Within r2SCAN+rVV10, the sodium lanthanum cadmium telluride NaLaCdTe₃ in Cmcm, no. 63 is found to have a formation energy from the elements of -1.21 eV per atom.
the lanthanum ruthenium germanide La₃Ru₄Ge₄ in I4̄3m, no. 217 was studied in r2SCAN meta-GGA, where its formation energy from the elements equals -0.69 eV per atom.
C₁₂H₆O₄S₂ in P2₁/c, no. 14 was studied in r2SCAN+rVV10 shifted to the HSE06 gap, where its direct absorption onset at α = 1 μm⁻¹ equals 3.14 eV, its calculated E_onset − E_g equals 0.10 eV, its direct absorption onset at α = 10 μm⁻¹ equals 3.21 eV, its α_direct at λ = 589 nm equals 0.00 per μm and its photovoltaic efficiency limit of a 0.5 μm film from direct optical transitions equals 3.0 %.
Within r2SCAN meta-GGA, YSc(AsO₄)₂ in I4̄m2, no. 119 is found to have an energy offset between the first and second valence bands of 0.05 eV.
ZrAuAl intermetallic in P6̄m2, no. 187 was studied in r2SCAN meta-GGA, where its interband ε_2 at 3 eV equals 12 and its interband ε_2 at 5 eV equals 9.4.
Within r2SCAN meta-GGA, the strontium copper oxide Sr₈Cu₈O₁₇ in C2/m, no. 12 is found to have an average QTAIM charge of Sr of 1.59 e, an average QTAIM charge of Cu of 1.02 e and an average QTAIM charge of O of -1.23 e.
Sc₂AuGa₃ intermetallic in P3m1, no. 156 was studied in r2SCAN meta-GGA, where its mean atomic volume equals 18.3 Å3/atom.
Within r2SCAN meta-GGA, the calcium manganese carbide CaMn₂C₂ in I4/mmm, no. 139 is found to have a DOS at the Fermi level of 0.26 per eV per atom.
Ce₂SiO₄Se in Pbcm, no. 57 was studied in HSE06 hybrid DFT, where its calculated energy gap equals 3.45 eV.
UNI in P4/nmm, no. 129 was studied in r2SCAN+rVV10, where its interband ε_2 at 0.5 eV equals 6.0, its interband ε_2 at 0.75 eV equals 9.2, its interband ε_2 at 1 eV equals 6.4, its interband ε_2 at 1.25 eV equals 4.1, its interband ε_2 at 1.5 eV equals 4.3 and its interband ε_2 at 2 eV equals 3.5.
C₂H₁₃B₁₁KNO in C2/m, no. 12 was studied in r2SCAN+rVV10 shifted to the HSE06 gap, where its direct absorption onset at α = 1 μm⁻¹ equals 6.27 eV, its calculated E_onset − E_g equals 0.19 eV, its direct absorption onset at α = 10 μm⁻¹ equals 6.33 eV, its α_direct at λ = 589 nm equals 0.00 per μm and its photovoltaic efficiency limit of a 0.5 μm film from direct optical transitions equals 0.0 %.
Within r2SCAN meta-GGA, PaSiB in P6̄m2, no. 187 is found to have a mean atomic volume of 15.1 Å3/atom.
IrCuZn4 in Cmcm was studied in r2SCAN meta-GGA, where its calculated band gap with SOC equals 0.00 eV.
the copper molybdenum oxide CuMoO₄ in Cmcm, no. 63 was studied in r2SCAN+U, where its mean atomic volume equals 12.8 Å3/atom. In the lab, CuMoO4 (P-1) shows a volume of 11.13 Å³/atom (diffraction).
Within r2SCAN meta-GGA, CaPd4AlSn2 in R-3m is found to have an optical dielectric constant (real part, 633 nm) of -7.0 and an Im(ε) at 633 nm of 12.
Within r2SCAN meta-GGA, InGa₃Bi intermetallic in C2/m, no. 12 is found to have an elastic constant C44 of 17.8 GPa, an elastic constant C55 of 9.5 GPa, an elastic constant C66 of 14.5 GPa, an elastic constant C15 of 15.1 GPa, an elastic constant C25 of 9.7 GPa and an elastic constant C35 of 0.6 GPa.
Within r2SCAN+U, Ba2Cr2Ti4O13 in C2/m is found to have an elastic constant C46 of 9.1 GPa.
Within r2SCAN meta-GGA, the zirconium rhodium germanide ZrRhGe in P6̄2m, no. 189 is found to have an optical dielectric constant (real part, 633 nm) of 13 and an Im(ε) at 633 nm of 19.
the rubidium sodium nickel bromide Rb₂NaNiBr₆ in R3̄m, no. 166 was studied in HSE06 hybrid DFT, where its calculated energy gap equals 0.00 eV.
Within r2SCAN+rVV10, Mn4CrTe8 in C2/m is found to have a formation energy from the elements of -0.45 eV per atom.
the strontium rhodium silicide SrRh₆Si₄ in P6̄m2, no. 187 was studied in r2SCAN meta-GGA, where its intensity reflection coefficient at 450 nm equals 48 %, its intensity reflection coefficient at 550 nm equals 55 %, its intensity reflection coefficient at 633 nm equals 54 % and its intensity reflection coefficient at 650 nm equals 54 %.
Within r2SCAN+rVV10, Sb(CH3)(N3)2 in P-1 is found to have an energy above the convex hull of 461 meV/atom, a cohesive energy of 3.91 eV per atom, a density ρ of 2.67 g/cm³ and a formation energy per atom including spin-orbit coupling of 0.298 eV per atom.
LaIr₃Ga₂ intermetallic in P6/mmm, no. 191 was studied in r2SCAN meta-GGA, where its gallium 4s occupation number per atom equals 1.1, its DOS-weighted average of E − E_F over occupied Ga 4s states equals -7.49 eV, its gallium 4p occupation number per atom equals 2.2 and its DOS-weighted average of E − E_F over occupied Ga 4p states equals -3.95 eV.
C₂₆H₃₈CuN₄O₈ in P1, no. 1 was studied in r2SCAN+rVV10 shifted to the HSE06 gap, where its n(589 nm) at 29° from the b axis equals 1.58, its refractive index for 589 nm light polarised at an angle of 25° to the a-axis equals 1.59 and its refractive index (589 nm, 21° from c) equals 1.63.